crystal & symmetry & case & observed & theory & result \\
\hline
hexagonal niobium disilicide & - & - & a = 4.797, c = 6.592 Å (C40, single crystal, single-crystal X-ray diffraction), density 5.72 g/cm³ & r2SCAN & lattice constant a 4.794 Å; lattice constant c 6.574 Å; density 5.677 g/cm³; mean distance to the nearest neighbour 2.574 Å; shortest distance between two atoms 2.556 Å \\
rhombohedral Sc$_2$InGaO$_6$ & R3 & - & - & PBEsol & lattice constant a 5.281 Å; lattice constant c 14.14 Å; density 5.406 g/cm³; mean distance to the nearest neighbour 2.019 Å; mean distance from Sc to its 6 nearest neighbours 2.117 Å \\
YCI & - & Te$_{\mathrm{I}}$ in a sheet, 1 of 8 replaced & - & PBE & lattice constant a 3.924 Å; lattice constant b 7.274 Å; height between the outermost atoms 6.966 Å; mean distance from the doped site to its 3 nearest neighbours 3.014 Å; change in area per atom 0.132 % \\
vacancy-ordered double perovskite cesium hexachlorotungstate(IV) & Fm$\bar{3}$m & - & a = 10.326 Å (synchrotron powder X-ray diffraction) & r2SCAN & lattice constant a 10.29 Å; density 4.044 g/cm³; mean distance to the nearest neighbour 2.660 Å; shortest distance between two atoms 2.380 Å \\
monoclinic ordered GeS$_{0.25}$Te$_{0.75}$ & Cm & Cl$_{\mathrm{S}}$, 1 of 4 replaced & - & r2SCAN & lattice constant a 12.06 Å; lattice constant b 8.141 Å; lattice constant c 4.373 Å; mean distance from the doped site to its 3 nearest neighbours 2.854 Å; change in volume per atom 0.391 % \\
vacancy-ordered double perovskite cesium hexabromoplatinate(IV) & - & - & a = 10.67 Å (powder) & r2SCAN & lattice constant a 10.80 Å; density 4.960 g/cm³; mean distance to the nearest neighbour 2.790 Å; shortest distance between two atoms 2.495 Å \\
tetragonal La$_2$RuFeSi$_2$ & P$\bar{4}$m2 & - & - & PBE & lattice constant a 4.177 Å; lattice constant c 7.198 Å; density 6.490 g/cm³; mean distance to the nearest neighbour 2.617 Å; mean distance from Fe to its 4 nearest neighbours 2.390 Å \\
hexagonal ordered ZnS$_{0.5}$Se$_{0.5}$ & P6$_3$mc & - & - & PBE & lattice constant a 3.953 Å; lattice constant c 12.95 Å \\